Calculated properties

hexagonal GaNiTi (space group P-62m, hexagonal) by r2SCAN → bulk modulus K 158 GPa
monoclinic InLiP2O7 (space group P21, monoclinic) by HSE06 → E_form -2.3 eV per atom
triclinic ReAuPb2O6 (space group P-1, triclinic) by r2SCAN → E_form -1.3 eV per atom
hexagonal BaGeCl6 (space group P63/m, hexagonal) by HSE06 → calculated minimum vertical gap between the valence and conduction bands 3.40 eV
trigonal HfLi2N2 (space group P-3m1, trigonal) by r2SCAN → G 129 GPa, tensile modulus 298 GPa
tetragonal WVTa (space group I4mm, tetragonal) by r2SCAN → E_form 0.0 eV per atom
MnFe2Ir3 (space group P-3m1) by r2SCAN → ρ 15.12 g/cm^3, E_compound − E_competing phases 41 meV atom⁻¹, atomisation energy per atom 5.90 eV per atom, DOS at EF 0.32 per eV per atom
cubic SrCsF3 (space group Im-3, cubic) by r2SCAN → average volume per atom 22 Å^3/atom
gamma′-GaNi3 by r2SCAN → ρ 9.21 g/cm^3, E_compound − E_competing phases -30 meV atom⁻¹, atomisation energy per atom 4.48 eV per atom, DOS at EF 0.52 per eV per atom
tetragonal RhFe3N4 (space group I-42m, tetragonal) by r2SCAN → average volume per atom 10 Å^3/atom
orthorhombic Ru2BaO6 (space group F222, orthorhombic) by r2SCAN → ρ 5.86 g/cm^3, E_compound − E_competing phases 66 meV atom⁻¹, atomisation energy per atom 5.12 eV per atom
monoclinic MnCuSrF7 (space group C2/c, monoclinic) by r2SCAN → maximum local magnetic moment 3.20 μB, magnetisation μ0M 0.24 T, ferromagnetic stabilization energy relative to the lowest competing magnetic order -38 meV per magnetic atom
brucite Mg(OH)2 (space group P-3m1) by r2SCAN+D3 → E_form -1.9 eV per atom; vs measured: formation enthalpy = -924.7 kJ/mol (trigonal, 298 K)
monoclinic ScBaLiSe3 (space group C2/m, monoclinic) by vdW-DF3-opt2 → E_form -1.8 eV per atom
orthorhombic ZrBr (space group Pnma, orthorhombic) by PBE → ρ 6.26 g/cm^3, E_compound − E_competing phases 639 meV atom⁻¹, atomisation energy per atom 4.16 eV per atom, DOS at EF 0.61 per eV per atom
ilmenite AgSbO3 by HSE06 → calculated minimum vertical gap between the valence and conduction bands 1.85 eV; vs measured: AgSbO3 (Fd-3m): band gap = 2.3 eV (powder, spectroscopic ellipsometry)
trigonal BC2N (space group P3m1, trigonal) by r2SCAN → magnetization M 0.0 μB per atom
triclinic SbBr4Cl (space group P-1, triclinic) by HSE06 → calculated bandgap 1.8 eV
needle-like HfSrSe3 by r2SCAN+D3 → magnetization M 0.0 μB per atom
GdRhO3 (space group Cmcm) by r2SCAN → calculated minimum vertical gap between the valence and conduction bands 1.29 eV
scheelite-type W2GdLiO8 (space group I-4, tetragonal) by r2SCAN+U → calculated bandgap 4.5 eV
rhombohedral FeBa3O4 (space group R-3c, rhombohedral) by r2SCAN+U → calculated bandgap 2.7 eV
vacancy-ordered double perovskite HfTl2Cl6 by PBE → ρ 4.89 g/cm^3, E_compound − E_competing phases -60 meV atom⁻¹, atomisation energy per atom 3.68 eV per atom; vs measured: density = 5.25 g/cm³
rhombohedral Ag3BO3 (space group R-3c, rhombohedral) by r2SCAN+rVV10 → magnetization M 0.0 μB per atom